Calculated properties

When B1 calcium oxide ((110)-plane biaxial strain: -1%) is calculated with rigid-ion Morse (force field) (remark: without LO-TO splitting), the highest optical phonon frequency at Γ is 424 1/cm. As measured, unstrained CaO (Fm-3m) has a highest zone-centre phonon of 295 cm⁻¹ (infrared dielectric response).
When BaCa3O4 (space group P4/mmm) is calculated with LDA (remark: without LO-TO splitting), the highest optical phonon frequency at Γ is 515 1/cm.
When Zn5S2Te3 (space group Imm2) is calculated with PBEsol (remark: without LO-TO splitting), the highest optical phonon frequency at Γ is 300 1/cm.
When InAl4N3As2 (space group I-4m2) is calculated with HSE06 (remark: without LO-TO splitting), the highest optical phonon frequency at Γ is 635 1/cm.
When HfZrCo4 (space group F-43m) is calculated with MACE-MPA-0 (machine-learned potential) (remark: without LO-TO splitting), the highest optical phonon frequency at Γ is 291 1/cm.
We ran LDA on CdHgS2 (space group P-4m2) (at 8 GPa) (remark: without LO-TO splitting) and found that its highest optical phonon frequency at Γ is 333 1/cm.
We ran PBEsol on NiAsTe (space group Pmn21) (remark: without LO-TO splitting) and found that its highest optical phonon frequency at Γ is 244 1/cm.
We ran r²SCAN on NbSbS (space group Immm) (remark: without LO-TO splitting) and found that its highest optical phonon frequency at Γ is 302 1/cm.
We ran HSE06 on CaLa2GeN (space group P4/mmm) (remark: without LO-TO splitting) and found that its highest optical phonon frequency at Γ is 342 1/cm.
We ran PBEsol on Lu4Au3Li (space group P4/mmm) (remark: without LO-TO splitting) and found that its highest optical phonon frequency at Γ is 346 1/cm.
We ran PET-OMAD-S+D3(BJ) (machine-learned potential) on Ga2Se2S (space group Cm) (remark: without LO-TO splitting) and found that its highest optical phonon frequency at Γ is 344 1/cm.
When tungsten dioxide (space group Fm-3m) ((001)-plane biaxial strain: -1%) is calculated with r²SCAN (remark: without LO-TO splitting), the highest optical phonon frequency at Γ is 572 1/cm.
When LaCeIr2Ga6 (space group Amm2) ((001)-plane biaxial strain: -1%) is calculated with r²SCAN (remark: without LO-TO splitting), the highest optical phonon frequency at Γ is 251 1/cm.
We ran r²SCAN on rock-salt strontium oxide ([001] axis strained uniaxially by +1.5%) (remark: without LO-TO splitting) and found that its highest optical phonon frequency at Γ is 226 1/cm. As measured, unstrained SrO (Fm-3m) has a highest zone-centre phonon of 227 cm⁻¹ (infrared dielectric response).
When Ag2Si (space group P4/nmm) is calculated with PET-OMAD-S (machine-learned potential) (remark: without LO-TO splitting), the highest optical phonon frequency at Γ is 311 1/cm.
We ran PBEsol on MnZnGa (space group P4/nmm) (remark: without LO-TO splitting) and found that its highest optical phonon frequency at Γ is 258 1/cm.
When Ba2ZrSnO6 (space group Fm-3m) (at a pressure of 4 GPa) is calculated with r²SCAN (remark: without LO-TO splitting), the highest optical phonon frequency at Γ is 808 1/cm.
We ran MACE-MPA-0 (machine-learned potential) on Zn3GaAlSe6 (space group R3m) (remark: without LO-TO splitting) and found that its highest optical phonon frequency at Γ is 315 1/cm.
We ran HSE06 on Na3VS3Se (space group R3m) (remark: without LO-TO splitting) and found that its highest optical phonon frequency at Γ is 493 1/cm.
When Ba2VS2Se2 (space group I4/mmm) is calculated with PBEsol (remark: without LO-TO splitting), the highest optical phonon frequency at Γ is 299 1/cm.
We ran PBEsol on D019 Mn3Ge ((11-20)-plane biaxial strain: +1.2%) (remark: without LO-TO splitting) and found that its highest optical phonon frequency at Γ is 311 1/cm.
When Ba4As2HBr (space group R-3m) ((0001)-plane biaxial strain: +1.5%) is calculated with r2SCAN+D4 (remark: without LO-TO splitting), the highest optical phonon frequency at Γ is 653 1/cm.
We ran PET-OMat-S (machine-learned potential) on InAl3AsBi3 (space group Amm2) (keeping the InAl3AsSb3 lattice) (remark: without LO-TO splitting) and found that its highest optical phonon frequency at Γ is 336 1/cm.
When HfAg2 (space group P6/mmm) is calculated with N12 (remark: without LO-TO splitting), the highest optical phonon frequency at Γ is 183 1/cm.